Simulation summary

At the PET-OMat-S+D3(BJ) (machine-learned potential) level, a neutral H interstitial in MgCdSe2 (P3m1) (36-atom cell, from the pure elements) shows a formation enthalpy of 1.56 eV.
At the LDA+SOC level, the (110) surface of SnGe (F-43m) (10.8 Å film, hydrogen-capped) shows an electron affinity χ of 4.12 eV.
According to MACE-MPA-0 (machine-learned potential), AuRbI3 (C2/m) has a volume of 44.2 Å^3/atom. Experimentally, AuRbI3 (C2/m) has a volume of 40.85 Å³/atom (295 K, diffraction).
According to PBEsol, Hg4Mg5ZnS4Te6 (Pm) has an excess enthalpy over a mechanical mixture of Cm Hg2Zn3S2Te3 and Cm Hg2Mg3S2Te3 of -8.353 meV per atom.
At the PBEsol level, the θ-tantalum mononitride(11-20) surface (4.4 Å thick film) shows a density of states N(E) averaged over approximately EF ± 0.2 eV of 1.001 states/eV per atom.
According to HSE06@PBE, PtHfS4 (C2/m) has a theoretical smallest valence-to-conduction band gap at the same k-point of 1.734 eV.
According to PBE, silver(I) iodide (AgI) (F-43m) has a modulus of rigidity (Hill average) of 6.38 GPa, a Hill-averaged Young's modulus of 17.72 GPa, a c11 of 31.10 GPa, a c12 of 24.07 GPa and a c44 of 9.52 GPa. As measured, AgI (wurtzite, P63mc) has a shear modulus of 4.39 GPa (298 K, Hill average of measured single-crystal constants, ultrasonic pulse). As measured, AgI (β, P63mc) has a Young's modulus of 12 GPa.
According to PET-OMat-S (machine-learned potential), Ru_In (site 4 of 4) in In4Sb3As (P3m1) (site fraction 1/16) has an energy of substitution of 1.95 eV.
At the HSE06@PBE level, the corundum-type indium sesquioxide(0001) surface (R-3c) (7.4 Å thick film) shows an ionization energy of 7.63 eV. Experimentally, In2O3 (Ia-3) has an ionisation energy of 8.15 eV.
At the PBE0@PBE level, the rutile germanium oxide(100) surface (6.6 Å thick film) shows an electron affinity χ of 5.30 eV.
According to r2SCAN, WMoS3Se (P3m1) has a theoretical max. energy gap near EF of 0.850 eV and a theoretical energy gap between occupied and unoccupied states of 0.850 eV.
According to r2SCAN+rVV10, F_C in hexagonal tungsten carbide (site fraction 1/18) has a density of states N(E) averaged over approximately EF ± 0.4 eV of 0.187 states/eV per atom.
At the rev-vdW-DF2 level, a two-dimensional (2D) nanosheet of graphite (carbon) (P63/mmc) (N = 2 layers) shows an energy of cleavage of 0.39 J m-2.
At the PBE level, the (11-20) surface of CaGa2Sb2 (R-3m) (6.5 Å film) shows a surface formation energy of 0.60 J m-2.
At the SevenNet-l3i5 (machine-learned potential) level, the Al3In2P2As3(11-20) surface (R3m) (4.1 Å thick film) shows a surface formation energy of 0.51 J m-2.
According to PBE, the Ga2InPSb2(11-20) surface (P3m1) (8.7 Å thick film) has an ionization energy of 4.78 eV.